Calculated properties

K2Pb2Ge2O7 in P-3, electrons
functional: r2SCAN with spin–orbit coupling
thermopower at 600 K for a doping level of 1e+18 cm⁻³: -592 μV/K
thermopower at 600 K for a doping level of 1e+19 cm⁻³: -395 μV/K
thermopower at 600 K for a doping level of 1e+20 cm⁻³: -208 μV/K
thermopower at 600 K for a doping level of 1e+21 cm⁻³: -83 μV/K

CuGaAlO4 in P4122
functional: DFT-r2SCAN
one-dimensional r.m.s. amplitude of vibration of copper atoms at 298 K: 0.066 angstrom
one-dimensional r.m.s. amplitude of vibration of gallium atoms at 298 K: 0.059 angstrom
one-dimensional r.m.s. amplitude of vibration of aluminum atoms at 298 K: 0.062 angstrom
one-dimensional r.m.s. amplitude of vibration of oxygen atoms at 298 K: 0.069 angstrom

ScCr2VO6 in R3, at 600 K
functional: r2SCAN+U
phononic part of the thermal conductivity for heat flow along the crystallographic a axis: 8.6 W/(m·K)
b-axis lattice thermal conductivity: 8.6 W/(m·K)
lattice thermal conductivity along [001]: 8.5 W/(m·K)

OsB2 in P63/mmc
functional: DFT-r2SCAN
resistivity at 300 K with current parallel to a: 70 μΩ cm
electrical resistivity along the c axis at 300 K: 29 μΩ cm
measured: OsB2 (orthorhombic, Pmmn): resistivity = 36 μΩ cm (ceramic, 300 K, four-probe ac resistivity)